- C5H6N2O4 (space group P-1), +2% biaxial strain in the (010) plane: r2SCAN+D3(BJ) volume 9 Å³ per atom; vs lab value: unstrained C5H6N2O4 (P-1): volume 9.88 Å³/atom (293 K, diffraction)
- Ti6C5O (space group C2/m): AM05 (remark: doubtful: it includes the strain energy of another functional's geometry) formation energy -1.3 eV per atom
- Cu3Ni3Sn2 (space group Pm), -1.2% biaxial strain in the (010) plane: r2SCAN lattice constant a 4.626 Å, lattice constant b 4.326 Å, lattice constant c 5.204 Å, density 9.633 g/cm³, mean distance to the nearest neighbour 2.574 Å, shortest distance from Cu to its first shell of neighbours 2.555 Å
- C8H2Cl4O4 (space group C2/m), at 1.5 GPa: r2SCAN+D3(BJ) volume 13 Å³ per atom